{"formula": "Sc4FeAl3", "sg": "P4/mmm", "case": "double counting: fixed, bands: r2scan, kelvin: 600", "xc": "r²SCAN+DMFT at 600 K with a fixed double counting, paramagnetic", "DMFT gap in the paramagnetic phase [eV]": 0.0, "DMFT mass enhancement": 1.20, "DMFT Sommerfeld coefficient C_el/T per formula unit [mJ/(mol K²)]": 9.4, "largest long-time local moment (z component, paramagnetic DMFT) [μ_B]": 0.35, "maximum instantaneous local moment along a single axis (DMFT) [μ_B]": 1.70}
{"formula": "ThCr2Si2-type LaCo2Si2", "xc": "r²SCAN+DMFT at 600 K with a fixed double counting, paramagnetic", "DMFT gap in the paramagnetic phase [eV]": 0.0, "DMFT mass enhancement": 1.37, "instantaneous local moment (DFT+DMFT) [μ_B]": 1.363, "DMFT persistent local moment [μ_B]": 0.23}
{"formula": "ScCo4Ge6", "sg": "I-42m", "xc": "PBEsol+DMFT at 600 K with a fixed double counting, paramagnetic", "DMFT gap in the paramagnetic phase [eV]": 0.0, "DMFT mass enhancement": 1.20, "DMFT Sommerfeld coefficient C_el/T per formula unit [mJ/(mol K²)]": 13.8, "maximum instantaneous local moment along a single axis (DMFT) [μ_B]": 1.35, "largest long-time local moment (z component, paramagnetic DMFT) [μ_B]": 0.10}
{"formula": "Ti5RhSb2", "sg": "I4/mcm", "xc": "r²SCAN+DMFT at 600 K with a fixed double counting, paramagnetic", "DMFT gap in the paramagnetic phase [eV]": 0.0, "DMFT mass enhancement": 1.24, "instantaneous local moment (DFT+DMFT) [μ_B]": 1.654, "DMFT persistent local moment [μ_B]": 0.24}
{"formula": "Ni2SnP", "sg": "Pnma", "xc": "PBEsol+DMFT at 600 K with a fixed double counting, paramagnetic", "DMFT gap in the paramagnetic phase [eV]": 0.0, "DMFT mass enhancement": 1.18, "DMFT Sommerfeld coefficient C_el/T per formula unit [mJ/(mol K²)]": 3.3, "maximum instantaneous local moment along a single axis (DMFT) [μ_B]": 0.99, "largest long-time local moment (z component, paramagnetic DMFT) [μ_B]": 0.00}
{"formula": "TaVMo", "sg": "Imma", "xc": "PBEsol+DMFT at 600 K with a fixed double counting, paramagnetic", "DMFT gap in the paramagnetic phase [eV]": 0.0, "DMFT mass enhancement": 1.10, "DMFT Sommerfeld coefficient C_el/T per formula unit [mJ/(mol K²)]": 3.7, "maximum instantaneous local moment along a single axis (DMFT) [μ_B]": 1.85, "largest long-time local moment (z component, paramagnetic DMFT) [μ_B]": 0.10}
{"formula": "Mn4Co8Ga3Ge", "sg": "R-3m", "xc": "r²SCAN+DMFT at 600 K with a fixed double counting, paramagnetic", "DMFT gap in the paramagnetic phase [eV]": 0.0, "maximum instantaneous local moment along a single axis (DMFT) [μ_B]": 3.52, "largest long-time local moment (z component, paramagnetic DMFT) [μ_B]": 3.32}
{"formula": "La2Rh6B", "sg": "Fm-3m", "xc": "PBEsol+DMFT at 600 K with a fixed double counting, paramagnetic", "DMFT gap in the paramagnetic phase [eV]": 0.0, "DMFT mass enhancement": 1.21, "DMFT Sommerfeld coefficient C_el/T per formula unit [mJ/(mol K²)]": 19.8, "instantaneous local moment (DFT+DMFT) [μ_B]": 1.244, "DMFT persistent local moment [μ_B]": 0.11}
{"formula": "Fe2MoAl", "sg": "Fm-3m", "xc": "PBEsol+DMFT at 600 K with a fixed double counting, paramagnetic", "DMFT gap in the paramagnetic phase [eV]": 0.0, "DMFT mass enhancement": 2.11, "DMFT Sommerfeld coefficient C_el/T per formula unit [mJ/(mol K²)]": 26.3, "maximum instantaneous local moment along a single axis (DMFT) [μ_B]": 1.86, "largest long-time local moment (z component, paramagnetic DMFT) [μ_B]": 0.74}
{"formula": "Ti2MoAu", "sg": "P4/mmm", "xc": "PBEsol+DMFT at 600 K with a fixed double counting, paramagnetic", "DMFT gap in the paramagnetic phase [eV]": 0.0, "DMFT mass enhancement": 1.12, "DMFT Sommerfeld coefficient C_el/T per formula unit [mJ/(mol K²)]": 8.9, "maximum instantaneous local moment along a single axis (DMFT) [μ_B]": 1.71, "largest long-time local moment (z component, paramagnetic DMFT) [μ_B]": 0.09}
{"formula": "Ti5Si2C3 MAX phase", "xc": "PBEsol+DMFT at 600 K with a fixed double counting, paramagnetic", "DMFT gap in the paramagnetic phase [eV]": 0.0, "DMFT mass enhancement": 1.10, "DMFT Sommerfeld coefficient C_el/T per formula unit [mJ/(mol K²)]": 6.7, "maximum instantaneous local moment along a single axis (DMFT) [μ_B]": 1.56, "largest long-time local moment (z component, paramagnetic DMFT) [μ_B]": 0.10}
{"formula": "CeCrB4", "sg": "Pbam", "case": "double counting: fixed, bands: r2scan, kelvin: 300", "xc": "r²SCAN+DMFT at 300 K with a fixed double counting and no 4f levels on trivalent Ce, paramagnetic", "DMFT gap in the paramagnetic phase [eV]": 0.0, "largest long-time local moment (z component, paramagnetic DMFT) [μ_B]": 0.20, "maximum instantaneous local moment along a single axis (DMFT) [μ_B]": 1.97, "lab value": "band gap 0 eV (metallic, no gap)"}
{"formula": "TaFeB3", "sg": "Cmcm", "xc": "r²SCAN+DMFT at 600 K with a fixed double counting, paramagnetic", "DMFT gap in the paramagnetic phase [eV]": 0.0, "instantaneous local moment (DFT+DMFT) [μ_B]": 1.77, "DMFT persistent local moment [μ_B]": 0.52}
{"formula": "Ti4GaN2", "sg": "Cmcm", "case": "double counting: fixed, bands: r2scan, kelvin: 600", "xc": "r²SCAN+DMFT at 600 K with a fixed double counting, paramagnetic", "DMFT gap in the paramagnetic phase [eV]": 0.0, "DMFT mass enhancement": 1.18}
{"formula": "Y2OsGa3", "sg": "Cm", "case": "double counting: fixed, bands: pbesol, kelvin: 600", "xc": "PBEsol+DMFT at 600 K with a fixed double counting, paramagnetic", "DMFT gap in the paramagnetic phase [eV]": 0.0, "DMFT mass enhancement": 1.05, "DMFT Sommerfeld coefficient C_el/T per formula unit [mJ/(mol K²)]": 9.6, "largest long-time local moment (z component, paramagnetic DMFT) [μ_B]": 0.10, "maximum instantaneous local moment along a single axis (DMFT) [μ_B]": 1.54}
{"formula": "ZrTi2Ge", "sg": "P42/n", "case": "double counting: fixed, bands: pbesol, kelvin: 600", "xc": "PBEsol+DMFT at 600 K with a fixed double counting, paramagnetic", "DMFT gap in the paramagnetic phase [eV]": 0.0, "DMFT mass enhancement": 1.22, "DMFT Sommerfeld coefficient C_el/T per formula unit [mJ/(mol K²)]": 14.6, "largest long-time local moment (z component, paramagnetic DMFT) [μ_B]": 0.29, "maximum instantaneous local moment along a single axis (DMFT) [μ_B]": 1.68}
{"formula": "TiV2C2", "sg": "Immm", "xc": "r²SCAN+DMFT at 600 K with a fixed double counting, paramagnetic", "DMFT gap in the paramagnetic phase [eV]": 0.0, "DMFT mass enhancement": 1.18, "maximum instantaneous local moment along a single axis (DMFT) [μ_B]": 1.74, "largest long-time local moment (z component, paramagnetic DMFT) [μ_B]": 0.07}
{"formula": "FeTi3S6", "sg": "P-31c", "xc": "PBEsol+DMFT at 600 K with a fixed double counting, paramagnetic", "DMFT gap in the paramagnetic phase [eV]": 0.0, "maximum instantaneous local moment along a single axis (DMFT) [μ_B]": 3.16, "largest long-time local moment (z component, paramagnetic DMFT) [μ_B]": 3.03}
{"formula": "L10 MnPd", "sg": "P4/mmm", "xc": "r²SCAN+DMFT at 600 K with a fixed double counting, paramagnetic", "DMFT gap in the paramagnetic phase [eV]": 0.0, "maximum instantaneous local moment along a single axis (DMFT) [μ_B]": 3.99, "DMFT persistent local moment [μ_B]": 3.90}